Crystal	Space group	Case	Functional	Remark	Result	measured
NaCuTe	Pnma	-	HSE06	-	total magnetic moment per atom 0.00 μB/atom	-
tetragonal Cu2BeGeS4	I-42m	-	r²SCAN	-	calculated direct gap Eg^dir 0.76 eV	-
CsGaCl4	I41/a	-	r2SCAN+rVV10	-	total magnetic moment per atom 0.00 μB/atom	-
trigonal sodium calcium copper arsenide (NaCaCu2As2)	P-3m1	-	phonons alone in r2SCAN, at 300 K	-	r2SCAN electron mean free path at 300 K 20.1 nm	-
Cs2NaErCl6	Fm-3m	-	r2SCAN+rVV10	-	density 3.75 g cm⁻³; signed distance to the hull of all other phases (positive above) -31 meV per atom	-
CaCrO4	I41/amd	-	r2SCAN+rVV10	-	ΔEf -2.56 eV/atom	formation enthalpy = -1379.1 kJ/mol (single crystal, 298 K)
RhTe2	Pa-3	-	r2SCAN+rVV10	-	density 8.78 g cm⁻³; signed distance to the hull of all other phases (positive above) 24 meV per atom; cohesive energy 4.07 eV/atom; density of states at the Fermi energy 0.65 per eV per atom	density = 8.84 g/cm³ (pyrite, polycrystal)
Cu4CdSeI4	I-4m2	-	a learned potential, which relaxed it where DFT didn't	-	MLIP-relaxed volume 26.95 A^3/atom; formation energy after relaxation with a machine-learned potential only -0.370 eV/atom; ML-potential energy above competing phases at the potential's own optimised structure 25 meV per atom	-
KNa2(IO3)3	P3c1	-	r²SCAN	-	highest piezoelectric coupling k² for thickness-longitudinal vibration 33.9 %; highest longitudinal piezoelectric charge constant 38.1 pC/N; largest e33 over all crystal orientations 1.12 C/m²; maximum e31,f 0.38 C/m²; maximum longitudinal piezoelectric voltage coefficient 356.5 mV m/N; (e31,f²/ε)_max 1.4 GPa	-
CaIn2P2	P63/mmc	-	r2SCAN, without spin-orbit coupling, averaged at 300 K	-	mean hole effective mass mh* 0.22 m_e	-
CuMg2I5	P21/m	-	r2SCAN+rVV10	-	mean atomic volume 32.8 A^3/atom	-
Li2S	Pnma	-	r2SCAN+D4	-	mean atomic volume 14.2 A^3/atom	Li2S (Fm-3m): volume = 15.62 Å³/atom (diffraction)
monoclinic NaBa2(HF2)F4	C2/m	-	r²SCAN	-	total magnetic moment per atom 0.00 μB/atom	-
orthorhombic intermetallic LaRu	Pnma	-	r²SCAN	-	signed distance to the hull of all other phases (positive above) 77 meV per atom; density of states at the Fermi energy 0.52 per eV per atom	-
monoclinic Mg3H4F2	C2/m	-	HSE06, of the electrons alone, at long wavelengths	-	optical anisotropy Δn 0.170; index of refraction 1.469	-
orthorhombic LiMgSbO4	Imma	temperature: 300	Boltzmann equation in PET-MAD, on a structure that the potential relaxed and DFT didn't	-	proportion of lattice thermal conductivity due to interband phonon tunnelling at 300 K (Boltzmann transport, machine-learned interatomic potential) 3 %; four-phonon scattering fraction for heat-carrying phonons at 300 K (BTE, MLIP) 3 %; MFP below which phonons contribute 50% of κ_lat at 300 K (ML potential, BTE) 42.5 nm	-
trigonal BaB2O3F2	P31m	-	r²SCAN	without LO-TO splitting	maximum zone-center phonon frequency (no LO-TO splitting) 1043 1/cm	-
orthorhombic promethium tin selenide (Pm3SnSe2)	Immm	-	r2SCAN+rVV10	-	mean atomic volume 27.9 A^3/atom	-
Tc2Ir3Pt	Amm2	-	r²SCAN	-	mean atomic volume 14.3 A^3/atom	-
Y3AsS2	Immm	-	r²SCAN	-	density 5.03 g cm⁻³; signed distance to the hull of all other phases (positive above) -1 meV per atom; density of states at the Fermi energy 0.37 per eV per atom	-
tetragonal Y2Al2O5Cl2	I4/mmm	-	r2SCAN+D4	-	mean atomic volume 15.2 A^3/atom	-
cubic molybdenum(VI) oxide	-	-	r²SCAN	without LO-TO splitting	maximum zone-center phonon frequency (no LO-TO splitting) 525 1/cm	MoO3 (α, orthorhombic, Pnma): highest zone-centre phonon = 995 cm⁻¹ (powder, Raman-active modes only, Raman scattering)
tetragonal intermetallic Ac2Hg2InGa5	P-4m2	-	r²SCAN	-	ΔEf -0.51 eV/atom	-
Cs2LiAlCl6	Fm-3m	-	r²SCAN	-	ΔEf -2.09 eV/atom	-
orthorhombic PbBiO2Br (lead bismuth oxybromide)	Amm2	-	HSE06 with spin-orbit coupling	-	HSE06 lowest direct band gap minus fundamental band gap, both including spin–orbit coupling 0.29 eV; ΔE_valley (VBM, HSE06) 66 meV	-
ZrS3	P21/m	-	r2SCAN+rVV10	-	lowest zone-centre optical mode frequency 83 1/cm; highest zone-centre vibrational frequency including the LO shift 537 1/cm	-
wurtzite CdTe	P63mc	-	at 0 K, r2SCAN+rVV10	-	largest clamped electro-optic coefficient 6.10 pm/V; maximum clamped electro-optic figure of merit n³r 121.6 pm/V; clamped n³r/ε in the optimal direction (ε parallel to the applied field) 11.69 pm/V	-
rhombohedral Cd2ZnTeO6	R3	-	r2SCAN, averaged at 300 K	-	mean hole effective mass mh* 4.83 m_e	-
hexagonal rubidium yttrium telluride (RbYTe2)	P63/mmc	-	HSE06	-	calculated electronic band gap 2.10 eV	-
Tm2AgGe2	P4/mbm	-	a learned potential, at 300 K with vibrations, on a structure that the potential relaxed and DFT didn't	-	finite-temperature volume V at 300 K (MLIP, vibrations included) 20.75 A^3/atom	-
rhombohedral BiScB2S6	R-3	-	r2SCAN, of the electrons alone, at long wavelengths	-	optical anisotropy Δn 0.352; index of refraction 2.854	-
monoclinic yttrium copper sulfide (YCuS2)	P21/c	-	an optimally tuned hybrid (PBE-based, with a spin-orbit correction)	-	calculated direct–fundamental bandgap difference (optimally tuned hybrid functional) 0.00 eV	-